Computed values

- Sc2InGaAl2N6 in C2, at 8 GPa: GGA-PBEsol calculated minimum direct band gap 2.004 eV
- ordered Mg<sub>0.5</sub>Zn<sub>0.5</sub>O in R3m, no. 160, at 12 GPa: DFT-LDA calculated minimum direct band gap 1.940 eV; vs observed: Mg0.5Zn0.5O (alloy, P63mc): band gap = 4.5 eV (film)